DFT results

| formula | space group | case | functional | remark | result | experiment |
|---|---|---|---|---|---|---|
| SnCdS2 | Pm | on the lattice of SnGeS2 | HSE06 | - | computed band-gap energy 1.05 eV | - |
| PNO | I212121 | - | LDA | - | average volume per atom 12.3 A^3/atom | - |
| CaBi2O6 | P-31m | - | LDA | - | ΔH_f -1.61 eV atom⁻¹ | - |
| GeSi3 | Cmcm | -1.5% biaxial strain in the (001) plane | GFN1-xTB (tight binding) | - | energy difference ΔE with respect to the unstrained lattice 5.138 meV/atom; average in-plane stress (tensile positive) -2.443 GPa | - |
| InGa4P5 | R3m | +1% uniaxial strain along [0001] | r2SCAN | - | lowest ω_opt(Γ) (< 0 if imaginary) 50.30 cm^-1; mean clamped-ion dielectric constant 9.565; orientationally averaged refractive index in the long-wavelength limit 3.093 | - |
| SrCu2Ag3 | R3m | - | r2SCAN+SOC | - | average volume per atom 19.1 A^3/atom | - |
| Sc2AlIn | Fm-3m | - | LDA | - | ΔH_f -0.48 eV atom⁻¹ | - |
| KSrCO3F | P-6m2 | -3% biaxial strain in the (0001) plane | PBEsol | without LO-TO splitting | top zone-centre optical mode 1451 cm^-1 | - |
| AuNi2Si | I4/mcm | - | r2SCAN | - | D_calc 11.19 g/cm^3; ⟨d_NN⟩ 2.356 Å; lattice constant a 5.243 Å; cell parameter along the c axis 7.397 Å; average nearest-neighbor distance at the 12-coordinate Au site 2.656 Å | - |
| KVBr6 | F-43m | - | HSE06 | - | ΔH_f -1.04 eV atom⁻¹ | - |
| rock-salt SnSe | Fm-3m | - | LDA | - | bulk modulus B 64 GPa | SnSe (Pnma): bulk modulus = 31 GPa (isothermal) |
| MgZn3S4 | P-43m | on the lattice of Zn3CdS4 | PBEsol | - | static ε_r 8.7 | - |
| Ta2Pt2In | I4/mmm | - | vdW-DF-cx | doubtful: it includes the strain energy of another functional's geometry | ΔH_f -0.43 eV atom⁻¹ | - |
| AgAl3 | C2/c | - | r2SCAN | - | average volume per atom 16.4 A^3/atom | - |
| Ti4LiCu | Cmmm | on the lattice of Zr4LiCu | PET-OMat-S (machine-learned potential) | - | lowest ω_opt(Γ) (< 0 if imaginary) 28.78 cm^-1 | - |
| BaMnSnSb | Cmcm | - | PBEsol | - | magnetic moment per atom 0.72 μ_B/atom | - |
| PdNi2Ge4 | R-3m | +4.5% biaxial strain in the (0001) plane | HSE06 | - | lowest ω_opt(Γ) (< 0 if imaginary) 53.02 cm^-1 | - |
| InAl3Se4 | P6_3mc | at 1.5 GPa | LDA | - | computed smallest direct gap 1.475 eV | - |
| K4Pd2SO5 | Cm | - | GW (G₀W₀@r2SCAN) | - | computed band-gap energy 1.93 eV | - |
| TiVWSi6 | Fmm2 | - | LDA | - | average volume per atom 13.1 A^3/atom | - |
| Ba2CdB2O6 | C2/m | - | BEEF-vdW | - | computed band-gap energy 3.16 eV | - |
| V4NbC4 | I4/m | - | r2SCAN+SOC | - | average volume per atom 10.3 A^3/atom | - |
| Sr2InSbO6 | C2/m | - | GW (G₀W₀@HSE06) | - | computed band-gap energy 4.31 eV | Sr2InSbO6 (P21/c): optical gap = 4.0 eV (roughly, leaving aside a weak absorption at lower energies, at room temperature, by diffuse reflectance, on a powder) |
| BaHfS3 | R-3c | - | PBEsol | - | lowest ω_opt(Γ) (< 0 if imaginary) -27.66 cm^-1 | - |